Computed values

| Compound | Symmetry | System | Method | Remark | Result | lab value |
|---|---|---|---|---|---|---|
| tetragonal NbMo₃ | P4/mmm | - | DFT (PBEsol) | - | θ_D from the mean sound velocity 442.7 K | - |
| delafossite CuGaO₂ | - | +3.6% uniaxial strain along [0001] | DFT-LDA | - | electron effective mass m* 0.42 m₀ | - |
| L21 NbRu₂Al | - | at 6 GPa | PET-OMAD-S (machine-learned potential) | - | v_L (polycrystal) 6.753 km/s; speed of sound (shear waves, polycrystal) 3.754 km/s; θ_D from the mean sound velocity 516.5 K | - |
| half-Heusler TiCoAs | F4̄3m | - | DFT (PBEsol) | - | lowest optical phonon frequency at Γ (imaginary shown as negative) 258.1 cm^-1; direction-averaged optical dielectric constant 18.97; Tr(κ_L)/3 at 300 K 32.98 W m-1 K-1; directionally averaged lattice thermal conductivity at 300 K without isotope scattering 33.83 W m-1 K-1; directionally averaged long-wavelength refractive index 4.356; n_e − n_o 0.000 | - |
| tetragonal ordered In₀.₅Al₀.₅P | P4̄m2 | - | DFT (PBEsol) | - | bulk modulus B_0 77 GPa | - |
| zinc-blende BeS | F4̄3m | at 9 GPa | HSE06@PBE | - | calculated energy band gap 3.88 eV | BeS (F-43m) at ambient pressure: band gap = 5.5 eV |
| In | I4/mmm | - | WC | - | atomic volume 26.2 Å3/atom | volume = 26.14 Å³/atom (diffraction) |
| rock-salt TiC | Fm3̄m | - | DFT (PBEsol) | without LO-TO splitting | top zone-centre optical mode 542 cm^-1 | - |
| marcasite-type FeSe2 | Pnnm | +1% uniaxial strain along [001] | HSEsol | - | calculated energy band gap 1.52 eV | unstrained FeSe2 (orthorhombic, Pnnm): band gap = 1.0 eV |
| 3R-CuAlO₂ | - | - | PBEsol+D3 | - | atomic volume 9.8 Å3/atom | volume = 10.04 Å³/atom (diffraction) |
| Na2PbO2 | I4/mmm | - | DFT (PBE) | doubtful: it includes the strain energy of another functional's geometry | enthalpy of formation -0.97 eV atom⁻¹ | - |
| cubic Pt | Fm3̄m | - | DFT (PBE) | - | atomic volume 15.6 Å3/atom | volume = 15.09 Å³/atom (diffraction) |